Calculated properties

Within DD-r2SCANH with spin-orbit coupling, Zn2BPN4 [I-4] is found to have a calculated electronic band gap of 5.1 eV. Within HSE06, monoclinic CaK2Te4Zr [#10] is found to have a calculated electronic band gap of 0.8 eV. Within r²SCAN, orthorhombic Nb3O6Y [#36] is found to have a calculated electronic band gap of 1.6 eV. tetragonal K4O12Si5 [#82] was studied in HSE06, where its calculated electronic band gap equals 5.8 eV. Within HSE06, tetragonal MoO32Rb3Re3Ru4Sr5 [#81] is found to have a calculated electronic band gap of 2.3 eV. Within PBEsol, tetragonal Ga5GeTi2 [#115] is found to have a calculated electronic band gap of 0.0 eV. orthorhombic LaO4Ta [#33] was studied in DD-r2SCANH with spin-orbit coupling, where its calculated electronic band gap equals 5.6 eV. K2BiS2 [P21/c] was studied in HSE06, where its calculated electronic band gap equals 2.2 eV. Within HSE06, PrCuO2 [R-3m] (remark: 4f levels left out) is found to have a calculated electronic band gap of 3.7 eV. Within r²SCAN, rhombohedral Hf3KN5Ti [#160] is found to have a calculated electronic band gap of 0.0 eV. Within HSE06, fluorite-type F2Mg is found to have a calculated electronic band gap of 8.8 eV. Experiment gives F2Mg (P42/mnm) a band gap of 12.0 eV. Within HSE06, YMg2TaO6 [Pc] is found to have a calculated electronic band gap of 6.0 eV. rhombohedral Ca8PoS7 [#166] was studied in HSE06, where its calculated electronic band gap equals 1.1 eV. Within G0W0 with spin-orbit coupling, Sr3LaAsTe2Se [R3m] is found to have a calculated electronic band gap of 2.1 eV. orthorhombic H5LaOSr2 [#44] was studied in HSE06, where its calculated electronic band gap equals 2.7 eV. Within HSE06, triclinic Al2CuGa2Ge8Li3N16 [#1] is found to have a calculated electronic band gap of 2.8 eV. Within G0W0 with spin-orbit coupling, tetragonal Ag2MgSiTe4 [#121] is found to have a calculated electronic band gap of 1.4 eV. Within HSE06, orthorhombic O6PbSnTi [#29] is found to have a calculated electronic band gap of 2.6 eV. Within HSE06, orthorhombic Os3Pr2 [#71] (remark: 4f levels left out) is found to have a calculated electronic band gap of 0.0 eV. Within an optimally tuned hybrid with spin-orbit coupling, tetragonal Be2GaN4P [#121] is found to have a calculated electronic band gap of 5.4 eV. Within HSE06, Zn3Mo2O9 [P21/m] is found to have a calculated electronic band gap of 4.5 eV. cubic K3NaSeSn2 [#227] was studied in HSE06, where its calculated electronic band gap equals 2.1 eV. Within HSE06, orthorhombic GaO4P [#61] is found to have a calculated electronic band gap of 6.6 eV. Experiment gives GaO4P (P3121) a band gap of 7.1 eV. orthorhombic BrCuHgTe [#51] was studied in HSE06+D3, where its calculated electronic band gap equals 1.5 eV.